Relaxed structures from a DFT study of C on O's site in CeO2 (Fm-3m)

They can include metastable forms and reference structures, such as a clean host or a free molecule. Learned potentials proposed many of the starting structures, and made any amorphous part.

A periodic cell (CCe20O39, charge +1, net moment 1 μB), relaxed in DD-RSH-CAM with forces of up to 0.24 eV/Å left:
60
Lattice="-2.7188 5.4377 8.1565 8.1565 5.4377 2.7188 -8.1565 5.4377 -2.7188" pbc="T T T"
C -6.799 6.793 -1.047
Ce -2.7 2.654 -0.028
Ce -5.24 5.224 -0.043
Ce -0.008 5.476 0.016
Ce -2.721 8.159 0.024
Ce -0.002 10.843 0.021
O -6.827 6.77 0.296
O -1.418 4.163 1.324
O 1.415 9.428 1.348
O -4.043 4.009 1.382
O 4.07 4.039 1.417
O 1.331 4.155 1.369
O -4.155 6.781 1.433
O -1.397 6.845 1.396
O 1.341 6.798 1.397
O -4.043 9.522 1.39
O -1.326 9.548 1.382
Ce -0.196 2.94 2.682
Ce 2.695 5.436 2.718
Ce 0.008 8.158 2.738
Ce -2.694 10.905 2.713
Ce -2.776 5.511 2.76
Ce -5.358 8.269 2.791
O 4.041 6.775 4.027
O 1.341 4.046 4.136
O -1.434 4.168 4.086
O -4.08 6.818 4.144
O -1.364 6.834 4.138
O 1.343 6.796 4.098
O 6.717 6.836 4.105
O -9.513 9.497 4.068
O -6.783 9.535 4.12
O -4.077 9.52 4.081
O -1.378 9.532 4.089
O 1.368 9.546 4.141
O -4.047 12.241 4.067
O -1.31 12.281 4.15
Ce -5.393 10.888 5.444
Ce 0.014 5.463 5.486
Ce -2.713 8.141 5.489
Ce 2.709 8.143 5.45
Ce -0.089 10.78 5.496
Ce -2.717 13.596 5.452
O 1.357 12.236 6.484
O -4.073 6.779 6.83
O 1.378 6.799 6.807
O -6.717 9.422 6.776
O -4.041 9.513 6.79
O -1.345 9.511 6.796
O 4.038 9.527 6.809
O -6.696 12.183 6.822
O -4.035 12.251 6.801
O -1.348 6.786 6.902
O 1.336 9.504 6.873
O -1.354 12.214 6.853
Ce -0.018 13.565 8.116
Ce 0.028 8.154 8.213
Ce 2.725 10.832 8.156
O 1.347 12.179 9.389
O 4.066 9.518 9.53

A periodic cell (CCe20O39, net moment 2 μB), relaxed in DD-RSH-CAM with forces of up to 0.14 eV/Å left:
60
Lattice="-2.7188 5.4377 8.1565 8.1565 5.4377 2.7188 -8.1565 5.4377 -2.7188" pbc="T T T"
C -6.797 6.8 -1.362
O -4.086 6.792 -1.363
O -4.057 4.064 -1.344
Ce -2.687 2.697 -0.004
Ce -5.402 5.359 0.03
Ce 0.007 5.445 0.003
Ce -2.751 8.134 -0.003
O -6.799 6.808 1.347
O -1.381 9.502 1.337
O -4.071 4.062 1.365
O -1.371 4.089 1.368
O 1.359 4.162 1.355
O -4.068 6.781 1.372
O -1.356 6.796 1.361
O 1.359 6.8 1.357
O 1.359 9.438 1.356
O -4.093 9.504 1.351
Ce -0.033 2.804 2.75
Ce 2.711 5.444 2.709
Ce -2.723 5.458 2.728
Ce -5.444 8.164 2.709
Ce 0.006 8.155 2.709
Ce -2.713 10.873 2.71
O -1.368 4.1 4.082
O 1.34 4.098 4.097
O -4.078 6.806 4.075
O -1.357 6.81 4.086
O 1.365 6.804 4.072
O 4.089 6.79 4.072
O 6.806 6.792 4.074
O -9.529 9.512 4.065
O -6.802 9.534 4.089
O -4.079 9.518 4.075
O -1.355 9.534 4.06
O 1.371 9.511 4.085
O -4.079 12.232 4.074
O -1.376 12.257 4.086
Ce 2.732 8.142 5.439
Ce -2.713 8.165 5.44
Ce -5.443 10.874 5.44
Ce -0.001 10.903 5.402
Ce -2.733 13.58 5.431
Ce 0 5.466 5.467
O -4.09 6.781 6.778
O -1.36 6.808 6.802
O 1.374 6.819 6.783
O -4.063 9.504 6.798
O -1.34 9.536 6.773
O 1.368 9.538 6.786
O 4.078 9.519 6.794
O -4.089 12.228 6.797
O -1.364 12.242 6.797
O 1.357 12.248 6.783
Ce 0.033 8.242 8.119
Ce 2.722 10.895 8.139
Ce -2.754 16.234 8.121
Ce -0.007 13.593 8.16
O 1.369 9.527 9.501
O 4.07 9.5 9.504
O 1.356 12.233 9.507

A periodic cell (CCe20O39, charge -1, net moment 1 μB), relaxed in DD-RSH-CAM:
60
Lattice="-2.7188 5.4377 8.1565 8.1565 5.4377 2.7188 -8.1565 5.4377 -2.7188" pbc="T T T"
C -6.792 6.791 -1.368
Ce -2.725 2.71 -0.008
Ce -5.429 5.426 -0.037
Ce -2.718 8.149 -0.011
Ce -0.013 10.859 0.013
O -1.37 4.088 1.341
O 1.352 4.15 1.348
O -1.361 6.799 1.348
O 1.353 9.435 1.35
O -4.077 4.073 1.353
O 4.078 4.086 1.36
O -6.802 6.804 1.364
O -4.071 6.804 1.358
O 1.356 6.794 1.35
O -4.086 9.517 1.351
O -1.371 9.514 1.356
Ce -0.02 2.739 2.693
Ce -2.725 5.445 2.71
Ce 2.698 5.443 2.709
Ce -5.449 8.158 2.697
Ce 0 8.155 2.708
Ce -2.732 10.879 2.706
O -1.378 4.095 4.072
O 1.352 4.094 4.081
O -4.081 6.796 4.066
O -1.374 6.802 4.068
O 1.335 6.804 4.067
O 4.03 6.799 4.072
O 6.701 6.801 4.067
O -9.513 9.513 4.062
O -6.799 9.52 4.069
O -4.082 9.516 4.068
O -1.365 9.521 4.065
O 1.348 9.512 4.077
O -4.084 12.24 4.067
O -1.376 12.235 4.079
Ce -0.01 5.446 5.442
Ce -2.715 8.158 5.441
Ce 2.707 8.161 5.424
Ce -5.431 10.879 5.428
Ce 0.002 10.883 5.414
Ce -2.716 13.597 5.43
O -4.097 6.801 6.777
O -1.371 6.806 6.774
O 1.363 6.797 6.777
O -6.794 9.514 6.779
O -4.079 9.515 6.786
O -1.361 9.532 6.773
O 1.37 9.53 6.786
O 4.074 9.519 6.785
O -6.699 12.239 6.786
O -4.034 12.235 6.782
O -1.34 12.242 6.788
O 1.369 12.239 6.789
Ce -2.705 10.88 8.146
Ce 2.718 10.883 8.145
Ce -0.008 13.591 8.148
Ce 0.016 8.172 8.167
O 4.068 9.507 9.498
O 1.351 12.236 9.507

A periodic cell (CCe20O39, charge -2), relaxed in DD-RSH-CAM:
60
Lattice="-2.7188 5.4377 8.1565 8.1565 5.4377 2.7188 -8.1565 5.4377 -2.7188" pbc="T T T"
Ce -8.116 5.48 -2.684
C -6.798 6.8 -1.362
Ce -2.726 2.725 0.004
Ce -5.479 5.48 -0.042
Ce -2.712 8.163 -0.011
O -1.367 4.096 1.336
O -1.356 6.8 1.331
O -4.063 4.059 1.378
O 4.085 4.095 1.377
O 1.359 4.163 1.356
O -4.066 6.818 1.367
O 1.359 6.8 1.356
O 4.075 6.799 1.38
O 1.359 9.437 1.356
O -4.073 9.523 1.363
O -1.366 9.513 1.374
O -6.796 6.798 1.459
Ce 0.038 2.683 2.675
Ce -2.72 5.434 2.706
Ce 2.709 5.437 2.716
Ce -5.441 8.155 2.717
Ce -0.002 8.163 2.706
Ce -2.721 10.883 2.712
O -1.371 6.802 4.026
O -1.382 4.104 4.091
O 1.377 4.087 4.082
O -4.078 6.795 4.075
O 1.335 6.8 4.072
O 4.029 6.798 4.087
O 6.694 6.802 4.076
O -9.496 9.504 4.068
O -6.79 9.515 4.069
O -4.079 9.519 4.075
O -1.367 9.515 4.08
O 1.338 9.505 4.082
O -4.078 12.243 4.075
O -1.37 12.22 4.088
Ce -0.007 5.437 5.427
Ce -2.716 8.155 5.432
Ce 2.709 8.166 5.435
Ce -5.436 10.883 5.438
Ce 0.007 10.875 5.442
Ce -2.71 13.604 5.434
O -1.361 6.798 6.69
O -4.091 6.818 6.783
O 1.37 6.782 6.782
O -6.79 9.513 6.776
O -4.084 9.523 6.786
O -1.378 9.524 6.787
O 1.381 9.541 6.778
O 4.078 9.519 6.794
O -6.694 12.24 6.792
O -4.03 12.236 6.782
O -1.335 12.238 6.797
O 1.371 12.239 6.843
Ce -0.039 8.12 8.194
Ce -2.709 10.875 8.152
Ce 2.719 10.872 8.163
Ce 0.001 13.6 8.163
O 4.062 9.497 9.491

A periodic cell (CCe20O39, charge +2, net moment 2 μB), relaxed in DD-RSH-CAM with forces of up to 0.22 eV/Å left:
60
Lattice="-2.7188 5.4377 8.1565 8.1565 5.4377 2.7188 -8.1565 5.4377 -2.7188" pbc="T T T"
O -4.032 6.722 -1.338
C -6.808 6.778 -1.064
Ce -2.668 2.617 -0.03
Ce -5.179 5.152 0.002
Ce -0.01 5.471 0.019
Ce -2.743 8.144 0.024
O -6.835 6.766 0.217
O 1.434 9.459 1.347
O -4.022 3.987 1.39
O 4.062 4.033 1.399
O 1.311 4.109 1.373
O -1.424 4.181 1.356
O -4.179 6.755 1.43
O 1.337 6.793 1.393
O -1.409 6.858 1.401
O -4.06 9.504 1.387
O -1.333 9.55 1.366
Ce -0.259 3.014 2.742
Ce 2.698 5.431 2.716
Ce 0.011 8.164 2.736
Ce -2.683 10.905 2.704
Ce -2.783 5.546 2.778
Ce -5.365 8.283 2.809
O 4.073 6.753 4.031
O 1.31 4.037 4.138
O -1.452 4.193 4.111
O -4.081 6.841 4.139
O 1.357 6.796 4.1
O -1.357 6.854 4.143
O 6.776 6.853 4.1
O -9.524 9.489 4.072
O -6.783 9.548 4.131
O -4.067 9.534 4.085
O -1.359 9.553 4.083
O 1.4 9.558 4.128
O -4.041 12.243 4.073
O -1.299 12.315 4.14
Ce 0.017 5.479 5.501
Ce 2.723 8.133 5.455
Ce -2.703 8.16 5.485
Ce -0.085 10.796 5.493
Ce -5.393 10.881 5.455
Ce -2.74 13.587 5.466
O 1.348 12.246 6.498
O -4.071 6.752 6.811
O 1.391 6.813 6.81
O -6.701 9.404 6.798
O -4.028 9.494 6.809
O -1.33 9.521 6.792
O 4.032 9.538 6.809
O -4.065 12.236 6.809
O -1.368 12.212 6.846
O -1.34 6.789 6.903
O 1.336 9.508 6.851
Ce 2.713 10.841 8.142
Ce -0.018 13.561 8.117
Ce -2.745 16.24 8.127
Ce 0.053 8.186 8.166
O 1.345 12.171 9.4
O 4.054 9.5 9.525

A periodic cell (CCe20O39, charge +1, net moment 1 μB), relaxed in HSE06 with forces of up to 0.44 eV/Å left:
60
Lattice="-2.7188 5.4377 8.1565 8.1565 5.4377 2.7188 -8.1565 5.4377 -2.7188" pbc="T T T"
C -6.801 6.796 -0.971
Ce -2.692 2.649 -0.034
Ce -5.228 5.204 -0.037
Ce -0.01 5.47 0.01
Ce -2.724 8.157 0.027
Ce -0.013 10.827 0.011
O -6.825 6.772 0.349
O -1.427 4.179 1.32
O 1.409 9.451 1.344
O -4.043 3.995 1.383
O 4.086 4.045 1.42
O 1.336 4.137 1.366
O -4.153 6.78 1.429
O 1.34 6.801 1.388
O -1.398 6.851 1.395
O -4.059 9.517 1.392
O -1.346 9.539 1.39
Ce -0.213 2.959 2.69
Ce 2.698 5.431 2.72
Ce 0.007 8.163 2.739
Ce -2.696 10.905 2.716
Ce -2.778 5.52 2.756
Ce -5.365 8.264 2.778
O 4.055 6.762 4.024
O 1.337 4.045 4.138
O -1.445 4.181 4.088
O -4.082 6.834 4.132
O -1.361 6.845 4.141
O 1.346 6.793 4.094
O 6.747 6.836 4.092
O -9.498 9.479 4.062
O -6.773 9.532 4.115
O -4.066 9.538 4.085
O -1.369 9.54 4.091
O 1.368 9.542 4.139
O -4.043 12.254 4.063
O -1.311 12.284 4.147
Ce -5.394 10.887 5.438
Ce 0.015 5.462 5.489
Ce -2.709 8.148 5.488
Ce 2.708 8.14 5.452
Ce -0.086 10.788 5.486
Ce -2.721 13.596 5.454
O 1.351 12.239 6.491
O -4.084 6.779 6.815
O 1.391 6.794 6.799
O -6.706 9.404 6.766
O -4.038 9.508 6.79
O -1.356 9.509 6.794
O 4.029 9.54 6.81
O -6.722 12.177 6.817
O -4.049 12.243 6.802
O -1.359 12.206 6.846
O -1.342 6.776 6.916
O 1.33 9.507 6.866
Ce -0.013 13.562 8.111
Ce 0.038 8.164 8.201
Ce 2.722 10.845 8.152
O 1.34 12.172 9.388
O 4.083 9.51 9.53

A periodic cell (CCe20O39, charge +1, net moment 1 μB), relaxed in DD-RSH-CAM with forces of up to 0.32 eV/Å left:
60
Lattice="-2.7188 5.4377 8.1565 8.1565 5.4377 2.7188 -8.1565 5.4377 -2.7188" pbc="T T T"
O -3.984 6.688 -1.293
C -6.8 6.81 -0.799
Ce -2.679 2.638 -0.033
Ce -5.212 5.179 -0.015
Ce -0.017 5.482 0.01
Ce -2.748 8.148 0.031
O -6.803 6.796 0.467
O -1.444 4.168 1.329
O -1.348 9.531 1.343
O 1.394 9.517 1.315
O -4.037 3.986 1.398
O 1.283 4.191 1.408
O -4.157 6.777 1.444
O -1.399 6.84 1.386
O 1.337 6.844 1.376
O -4.062 9.514 1.413
O 4.133 4.098 1.461
Ce -0.221 2.994 2.709
Ce 2.708 5.448 2.712
Ce 0.013 8.167 2.725
Ce -2.68 10.899 2.701
Ce -2.78 5.523 2.766
Ce -5.367 8.277 2.806
O 4.093 6.761 4.021
O -1.445 4.193 4.095
O -4.079 6.829 4.139
O 1.361 6.8 4.077
O 6.816 6.814 4.081
O -1.35 6.856 4.119
O -9.515 9.461 4.051
O -6.782 9.534 4.137
O -4.071 9.522 4.095
O -1.369 9.547 4.056
O 1.369 9.533 4.106
O -4.032 12.234 4.06
O -1.308 12.293 4.132
O 1.333 4.053 4.154
Ce -2.726 13.574 5.44
Ce 0.02 5.467 5.48
Ce -2.709 8.143 5.472
Ce 2.717 8.139 5.458
Ce -0.086 10.79 5.492
Ce -5.396 10.876 5.453
O 1.343 12.261 6.507
O -1.381 9.544 6.74
O -4.104 6.757 6.81
O 1.42 6.761 6.762
O -6.713 9.392 6.792
O -4.045 9.492 6.803
O 4.047 9.523 6.812
O 1.377 9.557 6.803
O -4.049 12.242 6.793
O -1.36 12.204 6.84
O -1.422 6.704 6.861
Ce 2.696 10.84 8.134
Ce -0.019 13.564 8.111
Ce -2.769 16.209 8.069
Ce 0.029 8.16 8.184
O 1.326 12.185 9.387
O 4.091 9.505 9.514
